Calculated properties

HSE06 run on Li5SbS in No. 109 finished: theoretical least direct gap = 2.43 eV
r²SCAN+U run on CsCoMn2O6 in No. 12 finished: theoretical least direct gap = 2.65 eV
HSE06 run on CsAgBr2 in P4/nmm finished: theoretical least direct gap = 3.62 eV
r²SCAN+rVV10 run on KTaCl6 in C2/c finished: theoretical least direct gap = 3.02 eV
HSE06 run on YZrO2N in No. 15 finished: theoretical least direct gap = 3.68 eV
HSE06 run on Sr2Hg2Te3F2 in I-4m2 finished: theoretical least direct gap = 1.28 eV
r²SCAN+rVV10 run on hydronium alunite (Al3H9S2O15) in No. 160 finished: theoretical least direct gap = 6.73 eV
HSE06 run on Ba2ZnBi2 in No. 72 finished: theoretical least direct gap = 0.82 eV
HSE06 run on claudetite (As2O3) in P21/c finished: theoretical least direct gap = 5.23 eV [experiment: band gap = 4.0 eV (monoclinic)]
HSE06 run on LiLuGe2O6 in No. 146 finished: theoretical least direct gap = 6.23 eV
r²SCAN run on LuScF6 in Fm-3m finished: theoretical least direct gap = 6.74 eV
r²SCANh run on WSb2O6 in No. 2 finished: theoretical least direct gap = 2.49 eV, theoretical band gap with spin-orbit coupling = 2.47 eV, density = 6.81 g/cm³, energy above competing phases = -18 meV/atom [experiment: WSb2O6 (tungstibite, P21212): density = 6.9 g/cm³ (single crystal); WSb2O6 (P-1): band gap = 2.38 eV (nanostructure, UV-vis absorption edge of a suspension), band gap = 2.42 eV (nanostructure, UV-vis absorption edge of a suspension)]
r²SCAN run on CaSiN2 in Pna21 finished: theoretical least direct gap = 3.97 eV [experiment: CaSiN2 (orthorhombic, Pbca): optical gap = 4.16 eV (powder, diffuse reflection spectrum)]
r²SCAN+rVV10 run on B2O3 in No. 8, spin-restricted finished: theoretical least direct gap = 7.50 eV
r²SCAN+U run on Sr2TiVO6 in No. 127 finished: theoretical least direct gap = 0.42 eV
r²SCAN+U+rVV10 run on NaFeCl4 in No. 36 finished: theoretical least direct gap = 2.07 eV
r²SCAN run on Mg3ScN3 in No. 148 finished: theoretical least direct gap = 2.66 eV
GGA-PBE run on NaBaPdH3 in No. 194 finished: theoretical least direct gap = 1.84 eV
HSE06 run on LiGaGeSe4 in No. 82 finished: theoretical least direct gap = 2.93 eV
HSE06 run on BiAuS2 in P21/m finished: theoretical least direct gap = 1.82 eV
HSE06 run on Mg2PtO4 in No. 65 finished: theoretical least direct gap = 3.70 eV
r²SCAN+rVV10 run on MgSeO3·6H2O in No. 146 finished: theoretical least direct gap = 5.55 eV
HSE06 run on AgMnF3 in No. 140 finished: theoretical least direct gap = 2.53 eV, density = 5.28 g/cm³
HSE06 run on BaTa2O6 in No. 162 finished: theoretical least direct gap = 6.14 eV [experiment: BaTa2O6 (tetragonal, P4/mbm): band gap = 3.8 eV]
GGA-PBE run on Re3S3ICl2 in No. 2 finished: theoretical least direct gap = 2.00 eV
r²SCAN run on PON in Cc finished: theoretical least direct gap = 5.92 eV
HSE06 run on AgCN in No. 160 finished: theoretical least direct gap = 4.68 eV
HSE06 run on LiCuO in No. 139 finished: theoretical least direct gap = 3.06 eV, density = 4.19 g/cm³, energy above competing phases = -17 meV/atom
HSE06+D3 run on demicheleite-(Cl) (BiSCl) finished: theoretical least direct gap = 2.58 eV, density = 6.26 g/cm³, energy above competing phases = -27 meV/atom [experiment: band gap = 1.89 eV (experimental value quoted from Springer Materials), density = 6.04 g/cm³ (298 K, X-ray)]
HSE06 run on K2AgAuO4 in No. 71 finished: theoretical least direct gap = 3.03 eV
HSE06 run on RuOF3 in No. 9 finished: theoretical least direct gap = 2.48 eV, density = 4.54 g/cm³
HSE06 run on KNaAg2(CO3)2 in Cm finished: theoretical least direct gap = 2.97 eV